Formula; Symmetry; System; experiment; Functional; Remark; Result
L12 Rh3Th; -; -; -; r2SCAN+rVV10; -; cohesive energy 6.68 eV per atom
PtPr; Pnma; -; PtPr (Cmcm): formation enthalpy -206.9 kJ/mol (298 K, high temperature calorimetry); r2SCAN+rVV10; -; energy of formation -1.2 eV per atom
body-centered cubic Na; -; with r2SCAN cell and atomic positions; bulk modulus 6.4 GPa (298 K, isothermal); RPA; -; bulk modulus 8 GPa
PrAs; Fm-3m; -; -; rev-vdW-DF2; 4f levels left out; calculated band gap 0.0 eV
seligmannite CuPbAsS3; -; -; -; B3LYP; -; energy of formation -0.4 eV per atom
orthorhombic GaLaO3; -; -; a = 3.875 Å (perovskite, on the paper's own axes); revPBE+D3; -; "lattice constant a 5.538 Å; lattice constant b 7.823 Å; lattice constant c 5.532 Å"
InP; -; -; longitudinal speed of sound 5.13 km/s (zincblende, 300 K), transverse speed of sound 3.08 km/s, Debye temperature 420 K (cubic, 300 K); RPBE; -; "longitudinal speed of sound 4.62 km/s; transverse speed of sound 2.62 km/s; Debye temperature 286 K"
In3Pd2; P-3m1; -; a = 4.537, c = 5.508 Å; vdW-DF3-opt2; -; "lattice constant a 4.558 Å; lattice constant c 5.583 Å"
lawsonite (CaAl2Si2O7(OH)2·H2O); Cmcm; -; -; r2SCAN+D4; -; calculated band gap 6.1 eV
Na3As-type Na3Sb; -; -; band gap 1.1 eV (α); r²SCAN; -; calculated least direct gap 0.95 eV
beta-FeSe; P4/nmm; -; Debye temperature 200 K (roughly, from the speeds of sound, on a single crystal); PBE+U; -; "longitudinal speed of sound 1.97 km/s; transverse speed of sound 1.22 km/s; Debye temperature 74.6 K"
rock-salt CeS; -; -; -; r2SCAN+D3; in its own antiferromagnetic order; net moment 0.0 μB per atom
rock-salt LaSb; Fm-3m; -; volume 34.17 Å³/atom (diffraction); vdW-DF3-opt2; -; volume 34 Å³ per atom
SnSr2Se5; P21212; -; -; r2SCANh; -; calculated band gap 1.9 eV
double perovskite Ba2MgWO6; Fm-3m; -; -; HSE06, corrected for spin-orbit coupling; -; calculated band gap 4.4 eV
MnTbO3; Pnma; -; -; revPBE+D3; the highest polar mode's; TO phonon at Γ 567 cm⁻¹